DFT results

Task: estimate the SCAN result for Pb4S2SeTe [I-42m].
Answer: CBM effective mass 0.40 m0

Task: estimate the r2SCAN result for S5Se3Sn3W [Cm, monoclinic].
Answer: a-axis lattice constant 12.84 angstrom, unit cell dimension b 7.614 angstrom, c 7.377 angstrom, density 5.239 g/cm³, avg. NN distance rNN 2.522 angstrom and β angle of the conventional unit cell 124.5 degrees

Q: What does r2SCAN give for Fe3Ni3Pt4Ru2 [P2/m, monoclinic] (remark: not the ground state)?
A: The calculated bandgap is 0.0 eV.

Task: estimate the r²SCAN-L result for CrZn [Pm-3m, cubic].
Answer: average volume per atom 14 Å^3/atom

Task: estimate the r²SCAN+rVV10 result for F12FeGe2Mn3 [C2, monoclinic] (on the lattice of Mn3FeSn2F12).
Answer: calculated bandgap 1.2 eV

Q: What does vdW-DF2 give for Al2LaLuO6 [P4/mmm, tetragonal] (at 12 GPa) (remark: doubtful)?
A: The hole effective mass (harmonic mean over directions) is 0.935 m0.

Task: estimate the PBEsol result for Na2PtC6N6 [P-31m] (+1.5% biaxial strain in the (0001) plane) (remark: doubtful).
Answer: hole effective mass (harmonic mean over directions) 4.074 m0

Q: What does r2SCAN give for CdS7SeZn7 [P3m1, trigonal]?
A: The calculated bandgap is 1.3 eV.

Task: estimate the HISS result for CF3I [Cmce, orthorhombic] (at 1.5 GPa).
Answer: calculated bandgap 4.9 eV

Task: estimate the rev-vdW-DF2 result for Sb2Te3 [P-3m1].
Answer: average volume per atom 33 Å^3/atom
When Sb2Te3 (R-3m) is measured, the volume is 31.24 Å³/atom (diffraction).

Task: estimate the rVV10 result for CoGeIrSi3 [R3m, rhombohedral].
Answer: density of states N(E) averaged over approximately EF ± 0.2 eV 0.341 states/eV per atom

Q: What does r²SCAN+D3(BJ) give for As2TeSeBr2 [Cm] (remark: doubtful: it includes the strain energy of another functional's geometry)?
A: The enthalpy of formation is -0.2 eV atom⁻¹.

Q: What does optB88-vdW give for InPd2Pt6 [Imm2, orthorhombic]?
A: The calculated bandgap is 0.0 eV.

Task: estimate the HSE06 result for CmSe2 [Fm-3m].
Answer: calculated bandgap 0.0 eV

Q: What does r²SCAN+rVV10 give for C5H9I4Hg2NO2 [P1, triclinic] (remark: doubtful: it includes the strain energy of another functional's geometry)?
A: The enthalpy of formation is -0.5 eV atom⁻¹.

Task: estimate the PET-OMat-S (machine-learned potential) result for Ge3IrPt5 [Amm2, orthorhombic].
Answer: min. optical phonon freq. at Γ (imag. as negative) 38.86 cm^-1

Task: estimate the HSE06+D3 result for HfS8SnTi2 [P3m1, trigonal] (at 3 GPa).
Answer: calculated Eg^dir 1.213 eV and hole effective mass (harmonic mean over directions) 0.773 m0

Task: estimate the GLLB-SC result for Ba2Cl2PTl [P-6m2, hexagonal] (-0.75% uniaxial strain along [1-100]).
Answer: calculated bandgap 2.0 eV

Q: What does r2SCAN give for NaNbS2 [P-6m2] (-1% biaxial strain in the (0001) plane)?
A: The CBM effective mass is 0.54 m0.

Task: estimate the PET-OMat-S (machine-learned potential) result for tin selenide [I4/m, tetragonal] (at 3 GPa).
Answer: average volume per atom 30 Å^3/atom
Experiment gives SnSe (Fm-3m) at ambient pressure a volume of 27.27 Å³/atom (diffraction).

Task: estimate the PBEsol result for magnesium titanate [I4/m, tetragonal].
Answer: average volume per atom 13 Å^3/atom
Experiment gives MgTiO3 (R-3) a volume of 10.25 Å³/atom (diffraction).

Task: estimate the r2SCAN result for Bi2Mn3O2Sr2 [I4/mmm, tetragonal] (spins alternating (100) planes).
Answer: density of states N(E) averaged over approximately EF ± 0.4 eV 0.277 states/eV per atom and maximum spin magnetic moment on a single atom 4.300 μ_B

Task: estimate the PBEsol result for Fe3Al [I4/mmm] (-3% biaxial strain in the (001) plane, other dimensions held).
Answer: net magnetic moment μ 1.2 μB/atom
Measurements on unstrained Fe3Al (Fm-3m) find a saturation moment per atom of 1.3 μB.

Task: estimate the PBEsol result for MnNi5Zn6 [Immm, orthorhombic].
Answer: enthalpy of formation -0.2 eV atom⁻¹